{"compound": "Cu3AgCl4", "space_group": "P-43m", "method": "DFT (r2SCAN)", "theoretical band gap [eV]": 0.79}
{"compound": "rock-salt silver(I) chloride", "space_group": "Fm-3m, #225", "system": "started as rocksalt", "experiment": "band gap 3.25 eV", "method": "GW (G₀W₀@PBE)", "theoretical band gap [eV]": 2.41}
{"compound": "Fe4S2TeSe", "space_group": "P-6m2", "method": "AM05", "theoretical band gap [eV]": 0.00}
{"compound": "HfWO5", "space_group": "Pc, #7", "system": "+4.5% shear strain between [010] and [100]", "method": "WC", "theoretical band gap [eV]": 0.85}
{"compound": "hexagonal molybdenum ditelluride", "experiment": "band gap 1.0 eV (single crystal, resistivity versus temperature)", "method": "HSE06@PBE", "theoretical band gap [eV]": 1.09}
{"compound": "GeSc4Te7", "space_group": "P-3m1, #164", "method": "DFT (LDA)", "theoretical band gap [eV]": 0.36}
{"compound": "GST-225 (Ge2Sb2Te5)", "space_group": "P1, #1", "system": "P1 order with 56% unlike pairs", "experiment": "Ge2Sb2Te5 (amorphous): optical gap 0.7 eV (optical absorption)", "method": "DFT (r2SCAN)", "theoretical band gap [eV]": 0.25}
{"compound": "In2AgCuCl8", "space_group": "P-4", "method": "DFT-PBE", "theoretical band gap [eV]": 1.22}
{"compound": "MgZnSe2", "space_group": "R3m", "method": "HSE06@PBE", "theoretical band gap [eV]": 2.63}
{"compound": "PbSe", "system": "sheet, +1% uniaxial strain in its plane, at right angles to a shortest lattice vector, other dimensions held", "method": "DFT (r2SCAN)", "theoretical band gap [eV]": 1.61}
{"compound": "BaSrTi2O6", "space_group": "P4/mmm", "system": "+1.5% shear strain between [110] and [001]", "experiment": "Ba0.5Sr0.5TiO3 (alloy, Pm-3m): optical gap 3.05 eV (film, spin-coated at 5500 rpm on Si, annealed at 850 C, Tauc plot from reflectance)", "method": "DFT-PBEsol", "theoretical band gap [eV]": 1.78}
{"compound": "Ta3Nb3C4", "space_group": "P3m1, #156", "method": "DFT-PBE", "theoretical band gap [eV]": 0.00}
{"compound": "Mg2Lu", "space_group": "P63/mmc, #194", "method": "DFT-PBEsol", "theoretical band gap [eV]": 0.00}
{"compound": "tetragonal STO", "system": "-3% biaxial strain in the (001) plane, other dimensions held", "experiment": "unstrained SrTiO3 (I4/mcm): band gap 3.2 eV (single crystal, 4.2 K, spectroscopic ellipsometry)", "method": "PBE0", "theoretical band gap [eV]": 4.35}
{"compound": "Ge3Si3N8", "space_group": "R3, #146", "system": "-1.5% uniaxial strain along [0001]", "method": "HSE06@PBE", "theoretical band gap [eV]": 4.61}
{"compound": "HfZrSiGeO8", "space_group": "I-4m2, #119", "system": "+1.2% biaxial strain in the (001) plane", "method": "HSE06@PBE", "theoretical band gap [eV]": 6.52}
{"compound": "MgZn2SeTe2", "space_group": "P3m1, #156", "method": "hybrid DFT (HSE06)", "theoretical band gap [eV]": 1.47}
{"compound": "In4SbAs3", "space_group": "P-43m, #215", "method": "RPBE", "theoretical band gap [eV]": 0.00}
{"compound": "SiO2", "space_group": "C2/c", "system": "-1.5% uniaxial strain along [100]", "experiment": "unstrained SiO2 (amorphous, fused silica): band gap 9.0 eV (298 K)", "method": "HSE06@PBE", "theoretical band gap [eV]": 7.67}
{"compound": "BiAlO3", "space_group": "R-3c", "system": "at 2.5 GPa", "method": "DFT-PBEsol", "theoretical band gap [eV]": 2.50}
{"compound": "Li5TaO5", "space_group": "C2/m, #12", "system": "+1.5% uniaxial strain along [100], other dimensions held", "method": "rVV10", "theoretical band gap [eV]": 3.67}
{"compound": "CrNbN2", "space_group": "P4/mmm, #123", "system": "+1.6% uniaxial strain along [001], other dimensions held", "method": "DFT-PBE", "theoretical band gap [eV]": 0.00}
{"compound": "ScAl3N4", "space_group": "Pm-3m", "system": "+2% uniaxial strain along [110]", "method": "GW (G₀W₀@PBE)", "theoretical band gap [eV]": 3.40}
{"compound": "BiTiO3", "space_group": "R3m, #160", "system": "at 2.5 GPa", "method": "DFT (r2SCAN)", "theoretical band gap [eV]": 0.00}